Computed values

orthorhombic TiNbGe₂Si₂ (F222, no. 22) | PET-OMAD-S (machine-learned potential) | bulk modulus: 140 GPa
VReS4, sheet | optB88-vdW | electron affinity χ: 4.56 eV
PbSr3F8 (C2/m) | PET-MAD-S 1.6 (machine-learned potential) | E_form: -3.86 eV/atom
CoCu (R-3m) | DFT (LDA) | DOS near E_F (about ±0.2 eV): 1.064 states/eV per atom | average Fermi velocity: 3.253 10⁵ m/s | spin polarization near the Fermi level: -65.46 % | highest spin moment of any atom: 1.551 Bohr magnetons
rhombohedral Li₃FeF₆ (R3̄, no. 148) | PBE+U | highest spin moment of any atom: 4.420 Bohr magnetons
rhombohedral LuAlO₃ (R3c, no. 161) | DFT-PBE | calculated bandgap energy: 5.18 eV
γ-CuCl | DFT-PBEsol | G_Hill: 11.36 GPa | E_VRH: 32.12 GPa | elastic stiffness coefficient c11: 70.46 GPa | elastic stiffness coefficient c12: 58.50 GPa | elastic stiffness coefficient c44: 17.42 GPa; vs measured: shear modulus 8.9 GPa, Young's modulus 24.8 GPa, C11 45.4 GPa (sphalerite), C12 36.3 GPa (cubic, single crystal, 298 K), C44 14.5 GPa (sphalerite, 300 K)
orthorhombic Cd₃SeTe₂ (Imm2, no. 44), +1.5% equibiaxial strain in (001) | HSE06@PBE | calculated minimum vertical band gap: 1.271 eV
tetragonal RhPtAl₂ (P4/mmm, no. 123) | DFT-PBEsol | DOS near E_F (about ±0.2 eV): 0.412 states/eV per atom | average Fermi velocity: 5.800 10⁵ m/s
Sb₂Te₃, sheet | HSE06@PBE | electron affinity χ: 3.79 eV
orthorhombic Hf₃SnO₈ (Fmm2, no. 42) | DFT-PBEsol | E_form: -3.15 eV/atom
orthorhombic BaSnHf₂O₆ (Amm2, no. 38), +1.5% [100] uniaxial strain, lateral dimensions fixed | DFT-PBE | uniaxial stress (tension positive): 3.936 GPa
Co3O4 (Fd-3m) | PET-OMat-S (machine-learned potential) (remark: not the ground state) | V/N: 9.6 Å3/atom; vs measured: volume 9.37 Å³/atom (diffraction)
trigonal ZrSSe (P3m1, no. 156) | r2SCAN+rVV10 | calculated bandgap energy: 0.91 eV; vs measured: ZrSSe (P-3m1): band gap 1.46 eV (single crystal, n-type, approximate)
cubic perovskite BaMoO₃ (Pm3̄m, no. 221) | MACE-MPA-0 (machine-learned potential) | V/N: 14.3 Å3/atom
tetragonal Ag₃In₂Sn (P4/mmm, no. 123) | DFT (r2SCAN) | V/N: 20.9 Å3/atom